First-principles data

At the PBEsol+U level, a cuprite red copper oxide(111) slab (4.9-Å-thick slab) (remark: doubtful: it includes the strain energy of another functional's geometry) shows a surface energy of 0.98 J m-2.
At the DFT-LDA level, a neutral Al vacancy (site 3 of 5) in Al5P4As (R3m) (30-atom cell, from the pure elements) (remark: doubtful: it includes the strain energy of another functional's geometry) shows a defect formation energy of 5.21 eV.
According to DFT (PBEsol), the neutral Te vacancy (site 4 of 6) in a sheet of Bi2 In1 Sb1 Te6 (20-atom simulation cell) has a vacuum work function of 4.51 eV.
According to DFT (PBEsol), a tetragonal lanthanum carbide(001) slab (I4/mmm, #139) (6.5-Å-thick slab) has a density of states N(E) averaged over approximately EF ± 0.2 eV of 0.307 states/eV per atom.
In the lab, GeBi2Te4 (R-3m) shows a volume of 29.61 Å³/atom (diffraction). At the DFT-LDA level, GeBi2Te4 (R3m) shows a volume of 31.3 A^3/atom.
According to rVV10, Ge2 S5 Sn2 Te1 (P2₁, #4) has a calculated E_gap of 1.13 eV.
At the AM05 level, Mg1 O6 Zn5 (Cm, #8) shows a GH of 31.81 GPa and a VRH Young's modulus of 88.84 GPa.
Experiment gives BaPbO3 (Imma) a = 6.02, b = 6.063, c = 8.501 Å (orthorhombic distorted perovskite, ceramic, 300 K, Ibmm setting, X-ray powder diffraction, on the paper's own axes). Experiment gives BaPbO3 (perovskite, Pm-3m) a density of 8.3 g/cm³. At the r2SCAN meta-GGA level, BaPbO₃ (barium lead oxide) (Imma, #74) shows a calculated density of 8.257 g/cm^3, an avg. NN distance rNN of 2.275 angstrom, a cell length a of 6.046 angstrom, a unit-cell edge length b of 8.536 angstrom, a cell parameter along the c axis of 6.118 angstrom and a mean Pb–neighbor distance (6 nearest neighbors) of 2.172 angstrom.
At the rVV10 level, the neutral Te vacancy (site 1 of 3) in Mo2 Se1 Te3 (P3m1, #156) (24-atom supercell, elemental reference states) shows a defect formation energy of 2.46 eV.
At the DFT (PBE) level, As2 F2 N1 P1 Sb4 (Cm, #8) shows a formation energy of -0.36 eV atom⁻¹.
According to r2SCAN+D3(BJ), the neutral Te vacancy (site 6 of 9) in Bi1 Sb5 Te9 (P1, #1) (30-atom supercell, elemental reference states) has a defect formation energy of 1.73 eV.
According to r2SCAN+rVV10, a C1 N2 Ta1 W2(010) slab (Amm2, #38) (17.6-Å-thick slab) (remark: doubtful: it includes the strain energy of another functional's geometry) has a surface energy of 2.98 J m-2.
At the TASK level, a substitutional Sn impurity at the In site in Al1 In1 O3 (R32, #155) (doped with 25% tin) (remark: doubtful: the moment doesn't fit the electron count, so bands are partly filled on this k-mesh) shows a total spin magnetic moment of the cell of 0.875 μ_B and a maximum atom-resolved spin moment of 0.310 μ_B.
According to DFT (PBEsol), a Hf1 N5 Ti4(001) slab (Immm, #71) (7.6-Å-thick slab) has a vacuum work function of 3.10 eV.
According to DFT-LDA, Al2 As1 P1 (R3m, #160) (biaxially strained by +1.2% in the (0001) plane ({111} in cubic notation)) has a calculated maximum gap around the Fermi energy of 1.424 eV and a calculated occupied-unoccupied gap of 1.424 eV.
At the DFT (PBEsol) level, CdZn3SO3 (Pm) shows a volume of 14.7 A^3/atom.
According to SevenNet-0 (machine-learned potential), B3 Ga1 P4 (P4̄3m, #215) has a bulk modulus K of 108 GPa.
In experiments on TaCo3 (Pm-3m), a = 3.647 Å (295 K) and the density is 12.25 g/cm³ (α, Cu3Au type, X-ray density, metastable phase, X-ray diffraction). According to DFT (PBE), gamma′-TaCo₃ has a cell length a of 3.640 angstrom, a calculated density of 12.32 g/cm^3, an avg. NN distance rNN of 2.574 angstrom and a shortest interatomic distance d_min of 2.574 angstrom.
According to r2SCAN meta-GGA, SnGeSi2O8 (P1) has an electron band mass of 0.67 mₑ.
At the rev-vdW-DF2 level, Pb4 Se1 Te3 (Pm3̄m, #221) shows a bulk modulus K of 43 GPa.
At the rev-vdW-DF2 level, a 2D sheet of PbBr₂ (plumbous bromide) (Pnma, #62) (3 monolayers) shows an EA of 4.50 eV.
According to PBE+D3(BJ), CdZnAs2S6 (C2) (remark: doubtful) has a reciprocal of the direction-averaged inverse hole effective mass of 1.011 mₑ.
According to RPBE, a substitutional Co impurity at the Si site (next to 4 Sn) in Ge1 Si3 Sn2 (Imm2, #44) (1 of 15 replaced) (remark: doubtful: it includes the strain energy of another functional's geometry) has a substitution energy E_sub of 1.90 eV.
At the DFT (PBE) level, MgZnO2 (Pm) shows a volume of 9.9 A^3/atom.
According to DFT-LDA, a N5 Nb3(001) slab (Cmcm, #63) (5.2-Å-thick slab) (remark: doubtful: it includes the strain energy of another functional's geometry) has a surface energy of 2.09 J m-2.
As measured, Al0.2Ga0.8As (alloy, F-43m) has a band gap of 1.76 eV (film, low temperature, -400 mV bias, photocurrent onset). According to PBE0@PBE, an Al1 As5 Ga4(010) slab (Cm, #8) (6.1-Å-thick slab) has a calculated minimum direct energy gap of 2.088 eV.
At the PBE+D3(BJ) level, a substitutional Cd impurity at the Bi site (site 2 of 2) in Bi2 Br1 Cl1 O2 (Imma, #74) (1 of 8 replaced) (remark: doubtful) shows a total spin magnetic moment of the cell of 0.292 μ_B and a maximum atom-resolved spin moment of 0.031 μ_B.
According to DFT (PBE), C2 La1 Ru3 (P6/mmm, #191) has a density of states N(E) averaged over approximately EF ± 0.4 eV of 0.399 states/eV per atom.
At the DFT (PBEsol) level, a neutral Ti-on-Nb antisite (next to 6 Si and 4 Ti) in TiNb2TaSi4 (Pmm2) (32-atom cell) shows a density of states N(E) averaged over approximately EF ± 0.4 eV of 0.530 states/eV per atom.
According to WC, the (110) face of InTe (indium(II) telluride) (C2/m, #12) (8.3-Å-thick slab) has an EA of 4.61 eV.
In the lab, the (110) surface of ZnTe (F-43m) shows a surface energy of 0.56 J/m² ((110) face, fracture energy, fracture experiments). At the PBE+D3 level, the (110) surface of ZnTe (F-43m) (17.5 Å film) (remark: doubtful: it includes the strain energy of another functional's geometry) shows a surface energy of 0.43 J m-2.
At the DFT (PBEsol) level, Hg3 Sn1 (C2/m, #12) shows a volume of 24.2 A^3/atom.